Calculated properties

Crystal & Symmetry & System & Theory & Result & measured \\
\hline
Nb$_6$Mn$_6$Ge$_4$BSb & P-62m & double counting: fixed, bands: r2scan, kelvin: 600 & r2SCAN+DMFT at 600 K with a fixed double counting, paramagnetic & energy gap from paramagnetic DMFT 0.0 eV; maximum persistent local moment μ$_{loc}$ (one Cartesian component, paramagnetic DMFT) 0.93 Bohr magnetons; maximum DMFT instantaneous local moment √⟨m_z²⟩ 2.22 Bohr magnetons & - \\
CuNiO3 & R-3 & double counting: following, bands: r2scan, kelvin: 600 & r2SCAN+DMFT at 600 K with no U on the anions, paramagnetic & energy gap from paramagnetic DMFT 0.0 eV; maximum persistent local moment μ$_{loc}$ (one Cartesian component, paramagnetic DMFT) 0.07 Bohr magnetons; maximum DMFT instantaneous local moment √⟨m_z²⟩ 1.23 Bohr magnetons & - \\
TlOsO3 & R-3 & double counting: following, kelvin: 600 & r2SCAN+DMFT at 600 K, paramagnetic & energy gap from paramagnetic DMFT 0.0 eV & - \\
V$_2$Mn$_3$Ge & Immm & double counting: fixed, bands: r2scan, kelvin: 600 & r2SCAN+DMFT at 600 K with a fixed double counting, paramagnetic & energy gap from paramagnetic DMFT 0.0 eV; maximum persistent local moment μ$_{loc}$ (one Cartesian component, paramagnetic DMFT) 0.50 Bohr magnetons; maximum DMFT instantaneous local moment √⟨m_z²⟩ 2.01 Bohr magnetons & - \\
LiFeGa$_2$ & Fm-3m & double counting: fixed, bands: r2scan, kelvin: 600 & r2SCAN+DMFT at 600 K with a fixed double counting, paramagnetic & energy gap from paramagnetic DMFT 0.0 eV; maximum persistent local moment μ$_{loc}$ (one Cartesian component, paramagnetic DMFT) 1.21 Bohr magnetons; maximum DMFT instantaneous local moment √⟨m_z²⟩ 2.05 Bohr magnetons & - \\
Sc$_4$MgMn & F-43m & double counting: fixed, bands: r2scan, kelvin: 600 & r2SCAN+DMFT at 600 K with a fixed double counting, paramagnetic & energy gap from paramagnetic DMFT 0.0 eV; effective mass enhancement from dynamical mean-field theory 1.07; Sommerfeld coefficient γ per formula unit from DMFT 18.1 mJ/(mol K²); maximum persistent local moment μ$_{loc}$ (one Cartesian component, paramagnetic DMFT) 0.32 Bohr magnetons; maximum DMFT instantaneous local moment √⟨m_z²⟩ 1.94 Bohr magnetons & - \\
MgVMo3N6 & P-6c2 & double counting: fixed, bands: r2scan, kelvin: 600 & r2SCAN+DMFT at 600 K with a fixed double counting, paramagnetic & energy gap from paramagnetic DMFT 0.0 eV; maximum persistent local moment μ$_{loc}$ (one Cartesian component, paramagnetic DMFT) 0.94 Bohr magnetons; maximum DMFT instantaneous local moment √⟨m_z²⟩ 1.77 Bohr magnetons & - \\
MnFe$_3$B$_5$ & Cmcm & double counting: fixed, kelvin: 600 & r2SCAN+DMFT at 600 K with a fixed double counting, paramagnetic & energy gap from paramagnetic DMFT 0.0 eV & - \\
ScTi$_{14}$FeC$_{15}$H & I-4m2 & double counting: fixed, bands: pbesol, kelvin: 600 & PBEsol+DMFT at 600 K with a fixed double counting, paramagnetic & energy gap from paramagnetic DMFT 0.0 eV; effective mass enhancement from dynamical mean-field theory 1.31; Sommerfeld coefficient γ per formula unit from DMFT 27.9 mJ/(mol K²); maximum persistent local moment μ$_{loc}$ (one Cartesian component, paramagnetic DMFT) 0.63 Bohr magnetons; maximum DMFT instantaneous local moment √⟨m_z²⟩ 1.76 Bohr magnetons & - \\
FePd2 & Fddd & - & PBEsol+DMFT at 600 K with a fixed double counting, paramagnetic & energy gap from paramagnetic DMFT 0.0 eV; maximum DMFT instantaneous local moment √⟨m_z²⟩ 3.07 Bohr magnetons; maximum persistent local moment μ$_{loc}$ (one Cartesian component, paramagnetic DMFT) 2.95 Bohr magnetons & - \\
Mn$_3$Pt & P6$_3$/mmc & u: 4.2, j: 0.55, double counting: fixed, bands: r2scan, kelvin: 600 & r2SCAN+DMFT at 600 K with U = 4.2 eV, J = 0.55 eV and a fixed double counting, paramagnetic & energy gap from paramagnetic DMFT 0.0 eV; maximum persistent local moment μ$_{loc}$ (one Cartesian component, paramagnetic DMFT) 0.59 Bohr magnetons; maximum DMFT instantaneous local moment √⟨m_z²⟩ 2.13 Bohr magnetons & Mn3Pt (cubic L1_2, Pm-3m): band gap = 0 eV (metallic, no gap) \\
LuRu & Pm-3m & double counting: fixed, kelvin: 600 & PBEsol+DMFT at 600 K with a fixed double counting, paramagnetic & energy gap from paramagnetic DMFT 0.0 eV; effective mass enhancement from dynamical mean-field theory 1.10; Sommerfeld coefficient γ per formula unit from DMFT 3.9 mJ/(mol K²); maximum persistent local moment μ$_{loc}$ (one Cartesian component, paramagnetic DMFT) 0.10 Bohr magnetons; maximum DMFT instantaneous local moment √⟨m_z²⟩ 1.42 Bohr magnetons & - \\
Mn$_2$Ga$_2$C & P6$_3$/mmc & double counting: fixed, bands: r2scan, kelvin: 600 & r2SCAN+DMFT at 600 K with a fixed double counting, paramagnetic & energy gap from paramagnetic DMFT 0.0 eV; maximum DMFT instantaneous local moment √⟨m_z²⟩ 2.30 Bohr magnetons & - \\
MnPd$_4$Ag & P4/mmm & double counting: fixed, bands: r2scan, kelvin: 600 & r2SCAN+DMFT at 600 K with a fixed double counting, paramagnetic & energy gap from paramagnetic DMFT 0.0 eV; maximum persistent local moment μ$_{loc}$ (one Cartesian component, paramagnetic DMFT) 4.15 Bohr magnetons; maximum DMFT instantaneous local moment √⟨m_z²⟩ 4.23 Bohr magnetons & - \\
ZrFe$_4$Si$_2$ & P4$_2$/mnm & double counting: fixed, bands: r2scan, kelvin: 600 & r2SCAN+DMFT at 600 K with a fixed double counting, paramagnetic & energy gap from paramagnetic DMFT 0.0 eV; maximum persistent local moment μ$_{loc}$ (one Cartesian component, paramagnetic DMFT) 0.50 Bohr magnetons; maximum DMFT instantaneous local moment √⟨m_z²⟩ 1.79 Bohr magnetons & - \\
Ti$_3$V$_2$N$_5$ & P2/c & double counting: following, bands: pbesol, kelvin: 600 & PBEsol+DMFT at 600 K, paramagnetic & energy gap from paramagnetic DMFT 0.0 eV & - \\